Computed values

cubic FrCsKLaI6 (F-43m, No. 216) was studied in DFT-PBEsol, where its atomic volume equals 52 Å³/atom.
hexagonal H (P6_3/mmc, No. 194) (under 4 GPa) was studied in sX-LDA (remark: without LO-TO splitting), where its top zone-centre optical mode equals 4520 1/cm.
orthorhombic Ga2STe2 (Imm2, No. 44) was studied in DFT-PBEsol, where its low-frequency dielectric constant equals 13.
Within OFR2, tetragonal TiZr5N6 (titanium zirconium nitride) (P4/mmm, No. 123) is found to have a DOS near EF (about ±0.4 eV) of 0.362 states/eV per atom.
cubic W-Ti compound W3Ti (Fm-3m, No. 225) was studied in mBEEF (remark: doubtful), where its DOS near EF (about ±0.2 eV) equals 0.751 states/eV per atom.
Within PET-OMat-S (machine-learned potential), CrSnO2 (P63/mmc) is found to have an atomic volume of 14 Å³/atom.
rhombohedral RbLaSSe (R3m, No. 160) (keeping the CsLaSSe lattice) was studied in r2SCANh, where its calculated Eg (direct) equals 3.611 eV.
Within PET-OMat-S (machine-learned potential), SnGe3S2Se2 (R3m) (-1.5% biaxial strain in the (0001) plane) is found to have a lowest zone-center optical phonon frequency (negative if imaginary) of 38.62 1/cm.
Within r2SCAN+SOC, rhombohedral Sc-Pt compound Sc4Pt3 (R-3m, No. 166) is found to have a DOS near EF (about ±0.2 eV) of 0.485 states/eV per atom.
Ge2Sn3S4Se6 (P3m1) was studied in HSE06+D3(BJ), where its calculated Eg (direct) equals 1.128 eV and its hole conductivity effective mass (directional harmonic mean) equals 0.505 mₑ.
Within SCAN, Mg3CdO4 (Imm2) is found to have a calculated Eg (direct) of 2.541 eV.
Within rSCAN, trigonal Cs2PtC2 (cesium platinum carbide) (P-3m1, No. 164) is found to have an atomic volume of 29 Å³/atom. In the lab, it shows a volume of 28.71 Å³/atom (diffraction).